* rhombohedral GePd₄Si₃ in #146: PBE ρ_calc 8.049 g cm⁻³, nearest-neighbor distance averaged over all atoms 2.576 angstrom, cell length a 6.884 angstrom, c 8.784 angstrom, mean distance between the palladium site and the 13 closest atoms 2.834 angstrom
* Mg2Pt2TlHgSi2 in P3m1, +1.6% biaxial strain in the (0001) plane: SevenNet-l3i5 (machine-learned potential) strain energy 4.321 meV atom⁻¹, mean in-plane normal stress in the tension-positive convention 2.091 GPa
* ScAlN2 in C2/m: HSEsol calculated E_g^dir 2.293 eV
* tetragonal AsCa₄Sn in #107: MACE-MPA-0 (machine-learned potential) (remark: without LO-TO splitting) maximum zone-center phonon frequency (no LO-TO splitting) 212 cm⁻¹
* orthorhombic LiNaO₆Ta₂ in #25: PBEsol heat of formation -2.70 eV/atom
* cubic BrCs₄I₃ in #229: HSE06 calculated E_g^dir 4.465 eV
* monoclinic Ga₅InP₆ in #8: PBEsol heat of formation -0.37 eV/atom
* GaAlCO in P3m1, +3.6% uniaxial strain along [0001]: MACE-MPA-0 (machine-learned potential) (remark: doubtful: it relaxed to a cell whose proportions differ from the given one's by over 8%) cell volume per atom 12.6 Å³/atom
* tetragonal In₆La in #125: PBEsol cell volume per atom 26.4 Å³/atom
* monoclinic yttrium orthoniobate in #13, (010) biaxial strain, ε = -2%: PBEsol cell length a 4.988 angstrom, length of lattice vector b 5.499 angstrom, c 5.175 angstrom, ρ_calc 5.784 g cm⁻³, nearest-neighbor distance averaged over all atoms 1.953 angstrom, shortest Y–X distance (X in the first shell) 2.248 angstrom; vs measured: unstrained YNbO4 (β-fergusonite, C2/c): density 5.57 g/cm³ (calculated from cell)
* rhombohedral BiSbTe₃ in #160, under biaxial strain of -2.25% in the (0001) plane, other dimensions fixed: PBE+D3(BJ) (remark: doubtful: the gap is so narrow that the bands may be crossed or inverted) calculated electronic band gap 0.11 eV
* rock-salt indium(II) telluride, -2% strain applied along the [001] axis: PBE+D3(BJ) lowest zone-center optical phonon frequency (negative if imaginary) 80.84 cm⁻¹
* cubic BaO₃Ta in #221, under biaxial strain of +3% in the (111) plane, other dimensions fixed: PW91 average DOS within approximately ±0.2 eV of the Fermi level 0.268 states/eV per atom
* monoclinic Cl₂NbP₂Sc in #6: PBE+D3(BJ) bulk modulus 83 GPa
* Ga5As3Sb2 in R3m: PBEsol cell length a 4.141 angstrom, c 50.55 angstrom, ρ_calc 5.421 g cm⁻³, nearest-neighbor distance averaged over all atoms 2.498 angstrom, shortest As–X distance (X in the first shell) 2.442 angstrom, longest As–X distance (X = first-shell neighbor) 2.507 angstrom
* orthorhombic HfO₄V in #65, +2.25% strain applied along the [001] axis: r2SCAN calculated electronic band gap 0.27 eV
* Cs2Cu2TiSe4 in P42/mcm, at 1.5 GPa: PBE (remark: doubtful) hole effective mass (harmonic mean over directions) 1.587 mₑ
* tetragonal AuGaSeTe in #123: PBE+D4 average DOS within approximately ±0.2 eV of the Fermi level 0.368 states/eV per atom, mean magnitude of the group velocity on the Fermi surface 10.50 10⁵ m/s
* zircon-type ZrSiO₄: MS2 calculated E_g^dir 5.387 eV
* orthorhombic HfO₈Ti₂V in #65, -0.8% strain applied along the [100] axis: PBEsol longest O–X distance (X = first-shell neighbor) 2.060 angstrom, mean transverse strain ε_trans 0.119 %
* wurtzite indium monoantimonide in #186, (0001) biaxial strain, ε = +1%: LDA cell volume per atom 34.2 Å³/atom; vs measured: unstrained InSb (F-43m): volume 34.12 Å³/atom (diffraction)
* Nb3TaN4 in Pm-3m, on the lattice of Nb3VN4: PBE nearest-neighbor distance averaged over all atoms 2.184 angstrom, mean distance between the tantalum site and the 6 closest atoms 2.184 angstrom
* 4H-SiC in P63mc, started as P63mc: PBE lowest zone-center optical phonon frequency (negative if imaginary) 190.9 cm⁻¹, mean electronic dielectric constant ε_∞ 7.125, n_∞ (orientational average) 2.669, optical anisotropy Δn (n_e − n_o) 0.055; vs measured: electronic permittivity 6.78 (4-layer polytype, along c, fit to measured refractive indices), refractive index 2.712 (4H); SiC (4-layer polytype, P63mc): size of the birefringence 0.0543 (doped, at 584 nm, interference fringes in a prism)
* Mo₃O₁₂W, ultrathin sheet, +1% in-plane biaxial strain: r2SCAN (remark: doubtful) ionisation energy 9.04 eV